compound	space group	system	theory	remark	result	experiment
BaSrRu2O6	P63/mmc	-	SevenNet-l3i5 (machine-learned potential)	-	atomic volume 14 Å3/atom	-
Rh2Pt3(110)	I4/mmm, tetragonal	3.9 Å slab	r2SCAN+SOC	doubtful: it includes the strain energy of another functional's geometry	E_surf 2.3 J m⁻²	-
Ti3Fe4Ga(110)	P4/mmm, tetragonal	8.2 Å slab	PBEsol	-	WF 4.6 eV	-
Ag2Te2Se(001)	C2/m, monoclinic	17.1 Å slab	HISS	-	electronic density of states near the Fermi level (within about 0.2 eV) 0.557 states/eV per atom	-
SiO2	C2/c, monoclinic	vanadium at the Si position (site 1 of 2), V doping level: 16.7%	DD-r2SCANH	-	calculated largest gap near EF 6.750 eV; calculated energy of the lowest unoccupied state relative to the highest occupied state 6.750 eV; total spin magnetic moment of the cell 1 Bohr magnetons; largest atomic spin magnetic moment 0.950 Bohr magnetons	undoped SiO2 (amorphous, fused silica): band gap 9.0 eV (298 K)
Sc4Ge2O(100)	I4/mmm, tetragonal	10.3 Å slab	LDA	doubtful: it includes the strain energy of another functional's geometry	E_surf 1.5 J m⁻²	-
Sc6TeO12	R-3, rhombohedral	Ga at the Sc position (Ga_Sc), site fraction 1/12	HSE06	-	substitutional energy 5.1 eV	-
Mg5Sb(100)	Cmmm, orthorhombic	8.9 Å slab	PBEsol	doubtful: the k-mesh, or the interpolation on it, may be too coarse	electronic density of states near the Fermi level (within about 0.2 eV) 0.432 states/eV per atom	-
Hf2TiV2S10	P-3m1, trigonal	-	r2SCAN+rVV10	-	electronic density of states near the Fermi level (within about 0.4 eV) 0.319 states/eV per atom; spin polarization P close to the Fermi level 79.19 %; largest atomic spin magnetic moment 1.247 Bohr magnetons	-
LiMgFeO3	C2, monoclinic	neutral vacant Fe site (Va_Fe), relative to the pure elements, supercell of 36 atoms	PBEsol	doubtful	energy of formation 1.6 eV	-
Co4NiCu2(11-20)	R-3m, rhombohedral	3.7 Å slab	PBEsol	-	E_surf 2.6 J m⁻²	-
CoNi4	C2/m	(100) surface, 10.6 Å film	r2SCAN-L	-	net magnetic moment μ 0.9 μB per atom	-
BiInSb2Se6	Cm, monoclinic	nanosheet, 2 layers thick	HSEsol	-	calculated smallest direct gap 1.212 eV; hole effective mass (harmonic mean over directions) 0.789 m_0	-
CoNi(10-11)	P-3m1, trigonal	8.2 Å slab	PBEsol	-	net magnetic moment μ 1.2 μB per atom	-
Cu2Bi2O2SSe	P4mm	sheet, 2 layers	HISS	doubtful	WF 6.9 eV	-
PtCuZn3Sn2	P6_3/mmc, hexagonal	neutral vacant Sn site (Va_Sn), supercell of 42 atoms	r2SCAN+rVV10	-	electronic density of states near the Fermi level (within about 0.4 eV) 0.250 states/eV per atom	-
LaH2I	P-3m1, trigonal	nanosheet, 2 layers thick	PET-OMAD-S+D3(BJ) (machine-learned potential)	-	cleavage energy 0.5 J m⁻²	-
Ta2Si	Pnma	-	MS-PBEl	-	electronic density of states near the Fermi level (within about 0.4 eV) 0.357 states/eV per atom	-
chalcopyrite ZnSnP2	-	-	HSE06	-	lattice parameter a 5.666 Å; unit-cell parameter c 11.34 Å	a = 5.65, c = 11.3 Å
Sr2Pt3AgSn4	P-4m2, tetragonal	neutral vacant Sn site (Va_Sn) (site 3 of 3), relative to the pure elements, supercell of 30 atoms	PET-OMAD-S (machine-learned potential)	-	energy of formation 1.6 eV	-
Hf5Te4	I4/m, tetragonal	Na at the Hf position (Na_Hf) (12-fold site), site fraction 1/15	r2SCAN	-	electronic density of states near the Fermi level (within about 0.4 eV) 0.523 states/eV per atom	-
Fe2RhPd	P4/mmm	Au substituting for Pd, 1 in 8	r2SCAN	-	electronic density of states near the Fermi level (within about 0.4 eV) 0.567 states/eV per atom; total spin magnetic moment of the cell 0.000 Bohr magnetons; largest atomic spin magnetic moment 3.237 Bohr magnetons	-
HfPdNiAl	P63mc	Cu substituting for Ni, 1 in 8	r2SCAN	-	substitutional energy 0.4 eV	-
KGdTe2	R-3m, rhombohedral	-	r2SCAN	-	net magnetic moment μ 1.8 μB per atom	-
BaSrLa2Co4O10	I4/mmm, tetragonal	-	SevenNet-l3i5 (machine-learned potential)	-	speed of sound (shear waves, polycrystal) 1.722 km s⁻¹; θD from elastic constants 244.9 K	-
KV3Sb5	P6/mmm, hexagonal	Bi at the Sb position (Bi_Sb) (6-fold site), site fraction 1/15	vdW-DF-C09	doubtful: it includes the strain energy of another functional's geometry	substitutional energy 0.7 eV	-
NbW3Al2N6	P1	-	HSE06	-	electronic density of states near the Fermi level (within about 0.4 eV) 0.279 states/eV per atom	-
Sc2CuAuGa2	Pmc2_1, orthorhombic	-	AM05	doubtful: it includes the strain energy of another functional's geometry	E_f -0.6 eV atom⁻¹	-
K3H2F	P-3m1	-	SevenNet-0 (machine-learned potential)	-	modulus of rigidity (Hill average) 11.17 GPa; E_VRH 29.03 GPa; single-crystal elastic constant C11 39.03 GPa; single-crystal elastic constant C12 17.26 GPa; single-crystal elastic constant C13 16.55 GPa; single-crystal elastic constant C33 38.66 GPa	-
Sn3Ge8Si	P3m1, trigonal	As at the Ge position (As_Ge) (site 4 of 8), site fraction 1/24	LDA	doubtful: it includes the strain energy of another functional's geometry	substitutional energy 0.0 eV	-
FeCoPt(11-20)	P-6m2, hexagonal	10.2 Å slab	PBEsol	-	calculated bandgap 0.0 eV	-
Sc2VC2(010)	C2/c, monoclinic	14.5 Å slab	r2SCAN	-	electronic density of states near the Fermi level (within about 0.2 eV) 0.635 states/eV per atom	-